Computed values

crystal, symmetry, case, expt., theory, remark, result
CuNi₄La, P-6m2, -, -, DFT-r2SCAN, -, density of states within about 0.2 eV of the Fermi energy 0.755 states/eV per atom; spin polarization ratio near the Fermi energy -55.36 %; largest single-site spin moment (m_max) 0.293 μ_B
ordered Ga₀.₅Al₀.₅P, P3m1, under uniaxial strain of -3% in the [11-20] direction, -, DFT-r2SCAN, without LO-TO splitting, maximum zone-center phonon frequency (no LO-TO splitting) 451 1/cm
BaSrZr2O6, Fm-3m, "-2.4% biaxial strain in the (001) plane, other dimensions held", -, DFT (LDA), -, elastic strain energy 24.84 meV/atom; avg. in-plane stress (+ = tension) -12.36 GPa
cubic BaTiO3, Pm-3m, -, "BaTiO3 (P4mm): Poisson's ratio = 0.3 (ceramic, poled, 5.55 g/cm3), longitudinal speed of sound = 5.5 km/s, transverse speed of sound = 3.03 km/s (density 5.5 g/cm3)", DFT (LDA), -, Poisson's ratio (Voigt–Reuss–Hill average) 0.236; polycrystalline longitudinal sound velocity 7.547 km s⁻¹; isotropic aggregate VS 4.435 km s⁻¹; Debye characteristic temperature from elastic data 635.2 K
ZnCd₃Se₂Te₂, P3m1, -, -, Stillinger-Weber (force field), without LO-TO splitting, maximum zone-center phonon frequency (no LO-TO splitting) 296 1/cm
NbTa₂VN₄, P3m1, -, -, DFT-r2SCAN, -, density of states within about 0.2 eV of the Fermi energy 0.317 states/eV per atom
NbTaK₂O₆, R3m, -, -, DFT (LDA), -, mean atomic volume 12 Å3/atom
ordered Sn₂.₂₅Si₀.₇₅O₄, C222, "(001) biaxial strain, ε = +1.5%", -, DFT-r2SCAN, doubtful, orientationally averaged effective hole mass (harmonic average) 2.049 m₀
LaB₂C₂, P4/mbm, "(001) biaxial strain, ε = -1%", unstrained LaB2C2 (P4/mbm): volume = 11.55 Å³/atom (diffraction), PET-OMat-S (machine-learned potential), -, mean atomic volume 11 Å3/atom
ordered Hg₀.₅Zn₀.₅Se, P6₃mc, -, -, Stillinger-Weber (force field), -, mean atomic volume 25 Å3/atom
galena (lead sulphide), Fm-3m, -, volume = 26.15 Å³/atom (diffraction), DFT-PBEsol, -, mean atomic volume 26 Å3/atom
willemite-II silicon nitride, I-43d, -, Si3N4 (amorphous): band gap = 5.0 eV (approximate value), HSE06@PBE, -, theoretical energy gap 5.5 eV